{"formula": "ScV2O6", "sg": "C2/m", "xc": "r2SCAN", "average volume per atom [Å^3/atom]": 13.4}
{"formula": "Al2Se3S2", "sg": "Cm, monoclinic", "case": "uniaxially strained by -2% along [010]", "xc": "PET-OMAD-S+D3(BJ) (machine-learned potential)", "average volume per atom [Å^3/atom]": 20.5}
{"formula": "MgCu2SiS2TeSe", "sg": "P1", "xc": "r2SCAN", "average volume per atom [Å^3/atom]": 21.5}
{"formula": "W4Mo3 intermetallic", "sg": "I4/mmm, tetragonal", "case": "uniaxially strained by -1% along [110]", "xc": "PBEsol", "average volume per atom [Å^3/atom]": 15.5}
{"formula": "wolframite-type TaInO4", "case": "uniaxially strained by -3% along [100]", "xc": "PET-OMat-S (machine-learned potential)", "average volume per atom [Å^3/atom]": 12.4, "lab value": "unstrained TaInO4 (P2/c): volume 11.98 Å³/atom (diffraction)"}
{"formula": "MnP-type VS", "case": "biaxially strained by -2.4% in the (010) plane", "xc": "PBEsol", "average volume per atom [Å^3/atom]": 12.7, "lab value": "unstrained VS (Pnma): volume 14.11 Å³/atom (diffraction)"}
{"formula": "Ta3ZrSi3Ge", "sg": "Pm, monoclinic", "xc": "PET-OMat-S (machine-learned potential)", "average volume per atom [Å^3/atom]": 16.3}
{"formula": "LiBC", "sg": "P6_3/mmc, hexagonal", "xc": "PET-OMAD-S (machine-learned potential)", "average volume per atom [Å^3/atom]": 7.5}
{"formula": "ZrTaSiSn", "sg": "P3m1, trigonal", "xc": "OFR2", "average volume per atom [Å^3/atom]": 20.2}
{"formula": "CuAuLi8", "sg": "I41/a", "case": "-0.5% biaxial strain in the (001) plane", "xc": "HSE12s", "average volume per atom [Å^3/atom]": 16.5}
{"formula": "LiNbO3-type ZnGeO3", "sg": "R3c", "case": "-2.4% biaxial strain in the (11-20) plane", "xc": "PBEsol", "average volume per atom [Å^3/atom]": 9.3}
{"formula": "Li2CaAsP", "sg": "Fmm2", "case": "I4mm order", "xc": "PBEsol", "remark": "doubtful: it relaxed to a cell whose proportions differ from the given one's by over 8%", "average volume per atom [Å^3/atom]": 17.9}
{"formula": "MgZnO2", "sg": "Pmmn", "xc": "PBEsol", "average volume per atom [Å^3/atom]": 9.5}
{"formula": "yttrium palladium zinc silicide (Y2Pd3ZnSi4)", "sg": "P-4m2, tetragonal", "xc": "vdW-DF3-opt1", "average volume per atom [Å^3/atom]": 17.0}
{"formula": "titanium cobalt silicide (TiCoSi)", "sg": "Pnma, orthorhombic", "xc": "PET-MAD-S 1.6 (machine-learned potential)", "average volume per atom [Å^3/atom]": 12.8}
{"formula": "cadmium strontium oxide (CdSr2O3)", "sg": "C2/c, monoclinic", "xc": "HSE06", "average volume per atom [Å^3/atom]": 15.6}
{"formula": "beta-FeBiO3", "sg": "Pnma, orthorhombic", "case": "under an applied pressure of 4 GPa", "xc": "PET-OMat-S (machine-learned potential)", "remark": "not the ground state", "average volume per atom [Å^3/atom]": 12.1, "lab value": "FeBiO3 (R3c) at ambient pressure: volume 12.36 Å³/atom (296 K, diffraction)"}
{"formula": "niobium molybdenum telluride (NbMo2Te6)", "sg": "C2/m, monoclinic", "xc": "rVV10", "average volume per atom [Å^3/atom]": 27.3}
{"formula": "ZrNiGe", "sg": "P4/nmm", "xc": "PBEsol", "average volume per atom [Å^3/atom]": 15.5}
{"formula": "sodium strontium tantalum oxide (NaSr4Ta3O12)", "sg": "Im-3m, cubic", "xc": "r2SCAN", "average volume per atom [Å^3/atom]": 13.4}
{"formula": "In4As3Sb", "sg": "R3m, rhombohedral", "xc": "PBEsol", "average volume per atom [Å^3/atom]": 29.8}
{"formula": "orthorhombic PdGe", "case": "under an applied pressure of 2.5 GPa", "xc": "PET-OMAD-S (machine-learned potential)", "average volume per atom [Å^3/atom]": 15.5, "lab value": "PdGe (Pnma) at ambient pressure: volume 15.75 Å³/atom (diffraction)"}
{"formula": "copper zinc oxide (CuZnO2)", "sg": "P3m1, trigonal", "case": "uniaxially strained by -2% along [1-100]", "xc": "PET-OMat-S (machine-learned potential)", "average volume per atom [Å^3/atom]": 12.0}
{"formula": "cobalt copper oxide (CoCuO4)", "sg": "I4_1md, tetragonal", "xc": "r2SCAN", "average volume per atom [Å^3/atom]": 9.0}
{"formula": "CrIrPd6 intermetallic", "sg": "P4/mmm, tetragonal", "xc": "r2SCAN", "remark": "doubtful", "average volume per atom [Å^3/atom]": 14.8}
{"formula": "AlIn5P4Sb2", "sg": "Cm, monoclinic", "case": "uniaxially strained by -1% along [010]", "xc": "PBEsol", "average volume per atom [Å^3/atom]": 27.3}
{"formula": "YPdAl5 intermetallic", "sg": "P4/mmm, tetragonal", "xc": "r2SCAN+D3(BJ)-ATM", "average volume per atom [Å^3/atom]": 18.0}
{"formula": "MoIrAu", "sg": "P21/m", "xc": "r2SCAN+rVV10", "average volume per atom [Å^3/atom]": 15.3}
{"formula": "CaPb3", "sg": "Pm-3m", "xc": "PBEsol", "average volume per atom [Å^3/atom]": 28.8, "lab value": "volume 29.25 Å³/atom (diffraction)"}
{"formula": "Sr2Sc2O5", "sg": "P4/mmm", "xc": "r2SCAN", "average volume per atom [Å^3/atom]": 14.5}
{"formula": "TaTi5Fe4Cu2 intermetallic", "sg": "I4/mmm, tetragonal", "xc": "EAM (force field)", "average volume per atom [Å^3/atom]": 14.2}
{"formula": "Ni6CuAgGa4 intermetallic", "sg": "I4/mmm, tetragonal", "case": "biaxially strained by +2% in the (100) plane", "xc": "PBEsol", "average volume per atom [Å^3/atom]": 12.2}